Computed values

GGA-PBE run on W2TiVO8 (space group Pmmm), -3% biaxial strain in the (001) plane (remark: doubtful) finished: V/N = 10.3 Å^3/atom
PET-OMat-S (machine-learned potential) run on A15 Mo3Os, (001) biaxial strain, ε_∥ = +2.4%, ε_⊥ = 0 (remark: without LO-TO splitting) finished: highest-frequency Γ mode without LO–TO splitting = 236 1/cm
GGA-PBE run on MgZnO2 (space group P3m1, #156), under uniaxial strain of -1% in the [0001] direction finished: theoretical energy gap = 1.84 eV [experimental value: Mg0.5Zn0.5O (alloy): band gap = 4.5 eV (film, metastable solid solution)]
r²SCAN run on hcp Re finished: density of electronic states g(E) within roughly 0.2 eV on either side of the Fermi level = 0.742 states/eV per atom, arithmetic mean of the Voigt and Reuss shear moduli = 182.4 GPa, polycrystalline Young's modulus (Hill) = 473.4 GPa, elastic modulus C11 = 649.1 GPa, elastic modulus C12 = 294.3 GPa, elastic modulus C13 = 229.3 GPa [experimental value: shear modulus = 180 GPa (polycrystal), Young's modulus = 460.91 GPa (hcp, approximate, worked material), C11 = 617.73 GPa (hcp, single crystal, 298 K, adiabatic), C12 = 275.3 GPa (hexagonal, single crystal, 298 K), C13 = 206 GPa (single crystal, 300 K)]
GGA-PBEsol run on Zn2Cd4SeTe5 (space group Pmm2, #25) finished: m_e* = 0.06 m_e
DFT-LDA run on LaAl4 (space group I4/mmm, #139) finished: density of electronic states g(E) within roughly 0.2 eV on either side of the Fermi level = 0.493 states/eV per atom
PET-OMAD-S (machine-learned potential) run on SiGe (space group P3m1), -1.5% uniaxial strain along [1-100], other dimensions held (remark: without LO-TO splitting) finished: highest-frequency Γ mode without LO–TO splitting = 465 1/cm [experimental value: Si0.5Ge0.5 (diamond-type random alloy, Fd-3m): highest zone-centre phonon = 490 cm⁻¹ (film, 300 K, Raman scattering)]
GGA-PBE run on Sn3Ge2C (space group P3m1, #156) finished: heat of formation = 0.42 eV atom⁻¹
rev-vdW-DF2 run on GaB3N4 (space group Imm2), at 3 GPa (remark: doubtful) finished: orientationally averaged effective hole mass (harmonic average) = 0.754 m_e
DFT-LDA run on rock-salt ScN (space group Fm-3m) finished: isotropic Poisson ratio (VRH) = 0.194, longitudinal acoustic velocity (polycrystalline average) = 10.14 km/s, isotropic aggregate V_S = 6.253 km/s, Θ_D (elastic) = 927.8 K [experimental value: Debye temperature = 721 K]
PET-OMat-S+D3(BJ) (machine-learned potential) run on H12CuSnN2O6 (space group P-1, #2), +3% (100) biaxial strain finished: strain energy = 3.095 meV per atom, mean biaxial stress (tension positive) = 1.926 GPa
GGA-PBE run on LaIrGe3 (space group I4mm, #107), at 4 GPa finished: ΔV/V_0 = -3.524 %
GGA-PBE run on NaFeO2 (space group C2/m, #12) (remark: doubtful: it includes the strain energy of another functional's geometry) finished: heat of formation = -1.39 eV atom⁻¹ [experimental value: NaFeO2 (orthorhombic, Pna21): formation enthalpy = -698.3 kJ/mol (298 K)]
r²SCAN run on WSiGe (space group P3_212, #153), under uniaxial strain of +0.75% in the [0001] direction (remark: doubtful: the gap is so narrow that the bands may be crossed or inverted) finished: theoretical energy gap = 0.05 eV
GGA-PBEsol run on MgCdGe2P4 (space group I-4, #82), (001) biaxial strain, ε_∥ = +2.4%, ε_⊥ = 0 finished: orientationally averaged effective hole mass (harmonic average) = 0.205 m_e, strain energy = 11.70 meV per atom, mean biaxial stress (tension positive) = 3.467 GPa
LAK run on Sb4Se3Te3, ultrathin sheet finished: m_e* = 0.15 m_e